Simulation summary

r²SCAN0 predicts that rocksalt SrO has a volume of 16.9 Å³/atom. In experiments on it, the volume is 14.99 Å³/atom (diffraction).

r²SCAN+rVV10 gives monoclinic Sn<sub>2</sub>Rb<sub>2</sub>S<sub>3</sub> (No. 14) a bulk modulus of 16 GPa.

r²SCAN predicts that Mg6Se5S (C2/m) has a lattice thermal conductivity along a at 300 K by the Boltzmann equation in r2SCAN of 5.33 W/(m K), a lattice thermal conductivity along b at 300 K by the Boltzmann equation in r2SCAN of 4.13 W/(m K), a lattice thermal conductivity along c at 300 K by the Boltzmann equation in r2SCAN of 5.15 W/(m K), a free path beyond which half of the heat is carried at 300 K by the Boltzmann equation in r2SCAN of 42.1 nm, a mean lattice thermal conductivity with one isotope of each element at 300 K by the Boltzmann equation in r2SCAN of 4.87 W/(m K) and a share of the heat-carrying phonons' scattering that is by four-phonon collisions in r2SCAN at 300 K of 10.5 %.

r²SCAN predicts that monoclinic GaGeO<sub>3</sub> (No. 15) has a formation energy of -1.61 eV/atom.

r²SCAN gives Fe3Ni13 (P-6m2) a density of 8.99 g/cm³, an energy above competing phases of 20 meV/atom, a cohesive energy of 4.72 eV/atom and a states at Fermi level of 0.72 per eV per atom.

r²SCAN gives triclinic Al<sub>4</sub>Y<sub>4</sub>O<sub>11</sub> (No. 1) a density of 5.23 g/cm³, an energy above competing phases of 82 meV/atom and a cohesive energy of 6.72 eV/atom.

Boltzmann equation in r²SCAN+U gives NaGdCu6O8 (Pm-3) a mean width of the phonons, as a share of their frequency, in r2SCAN+U at 300 K of 1.4 %.

r²SCAN predicts that triclinic SnAl<sub>2</sub>O<sub>5</sub> (No. 2) has a calculated least direct gap of 3.17 eV.

r²SCAN, from the optical spectrum gives orthorhombic Ga<sub>9</sub>Rh<sub>3</sub>Sm<sub>2</sub> (No. 63) a plasma energy of the free electrons of 3.26 eV.

r²SCAN with the gap of HSE06, with independent particles gives 1:2 ordered perovskite Nb<sub>2</sub>MgBa<sub>3</sub>O<sub>9</sub> a highest principal refractive index at 450 nm of 2.21.

r²SCAN gives Ca2PbSi3O9 (P-1) a density of 4.35 g/cm³, an energy above competing phases of -4 meV/atom and a cohesive energy of 6.08 eV/atom. In experiments on it, the density is 4.31 g/cm³ (margarosanite).

Boltzmann equation in PET-MAD, on a structure that the potential relaxed and DFT didn't predicts that rhombohedral Sn<sub>5</sub>Te<sub>6</sub> (No. 166) (temperature: 300) has a mean width of the phonons, as a share of their frequency, at 300 K by the Boltzmann equation in a learned potential of 2.02 %, a share of the lattice thermal conductivity that is tunnelling between modes at 300 K by the Boltzmann equation in a learned potential of 12.49 %, a share of the heat-carrying phonons' scattering that is by four-phonon collisions at 300 K by the Boltzmann equation in a learned potential of 11.7 % and a free path beyond which half of the heat is carried at 300 K by the Boltzmann equation in a learned potential of 13.9 nm.

r²SCAN predicts that the (100) face of cubic Ni<sub>6</sub>Gd<sub>3</sub>Si<sub>2</sub> (No. 229) has a surface energy of 1.61 J/m2.

r²SCAN predicts that rhombohedral Al<sub>3</sub>CuSc<sub>2</sub> (No. 166) has a bulk modulus of 101 GPa.

r²SCAN gives monoclinic SrBa<sub>2</sub>TeO<sub>6</sub> (No. 12) a density of 6.12 g/cm³, an energy above competing phases of -45 meV/atom and a cohesive energy of 5.08 eV/atom.

r²SCAN predicts that Fe<sub>4</sub>NaSb<sub>12</sub> skutterudite (wavelength: 633, thickness: 10) has a yellowness b* of 2, a chroma C* of 2, a share of sunlight that a flat surface absorbs of 45 %, a transmittance of daylight through a film 10 nm thick of 13 %, a width of the hyperbolic range of photon energy of 0.00 eV and a contrast of the reflectance between polarisations at 633 nm of 0 points.

r²SCAN, harmonic predicts that hexagonal AlNiCe (No. 189) has a root-mean-square displacement of Ni along one axis at 298 K by r2SCAN of 0.098 Å.

r²SCAN+D4 gives the (101) surface of LaAsTe (Pnma) a surface energy of 0.78 J/m2.

G0W0 from HSE06 with spin-orbit coupling gives baddeleyite-type NbON (start: HSE06) a calculated band gap of 2.81 eV. In the lab, NbON (P21/c) shows an optical gap of 2.1 eV (at an unstated temperature, on a film).

r²SCAN+rVV10, from the Fermi surface predicts that orthorhombic Hg<sub>2</sub>CuTe<sub>3</sub> (No. 44) has a mean plasma frequency of 3.20 eV.

r²SCAN predicts that tetragonal WHf<sub>4</sub>N<sub>4</sub> (No. 87) has a net magnetic moment of 0.00 μB/atom.

the Boltzmann equation for a metal (r²SCAN, scaled by Ziman's formula, with PBEsol's spin-orbit correction) predicts that Th3Pt (Cmcm) has a phonon-limited resistivity at 77 K by Ziman's formula in r2SCAN, with any correction for spin-orbit coupling of 12.61 μΩ cm.

r²SCAN gives cubic GeO<sub>2</sub> (No. 217) a hydrostatic piezoelectric coefficient of 0.0 pC/N, a largest piezoelectric shear coefficient of 10.6 pC/N and a largest coupling of a shear thickness vibration of 5.2 %.

r²SCAN predicts that the (112) face of tetragonal Ir<sub>3</sub>Ru (No. 139) has a surface energy of 2.59 J/m2.

r²SCAN predicts that the (103) surface of BeSiSb2 (I-42d) (remark: may be polar) has a surface energy of 0.92 J/m2.

GGA-PBEsol gives Zr5AlSn2 (I4/mcm) a net magnetic moment of 0.00 μB/atom.

r²SCAN predicts that cubic InCd<sub>2</sub>Pd (No. 216) has a spin polarisation of the current, negative for the minority spin of 0.00 %, a lowest plasma frequency of any direction of 7.47 eV, a highest plasma frequency of any direction of 7.47 eV, a resistivity times mean free path of 12.0 10⁻¹⁶ Ω m², a resistivity times mean free path, along the best axis of 12.0 10⁻¹⁶ Ω m² and a resistivity times mean free path, along the worst axis of 12.0 10⁻¹⁶ Ω m².

r²SCAN+rVV10 predicts that monoclinic AgCl<sub>2</sub> (No. 12) has a shear modulus of 9 GPa and a Young's modulus of 23 GPa.

anisotropic Eliashberg theory in r²SCAN gives Nb3MoS8 (Pm) a superconducting temperature by anisotropic Eliashberg theory in r2SCAN of 22.5 K.

r²SCAN gives D022 Ni<sub>3</sub>Nb a volume of 12.1 Å³/atom. Measurements on it find a volume of 12.14 Å³/atom (diffraction).

r²SCAN gives the (211) face of D8m W<sub>5</sub>Si<sub>3</sub> a work function of 4.59 eV.

r²SCAN gives tetragonal Zn<sub>2</sub>MnBa<sub>2</sub>Sb<sub>2</sub>O<sub>2</sub> (No. 139) (remark: the magnetic order is undecided) a net magnetic moment of 0.55 μB/atom.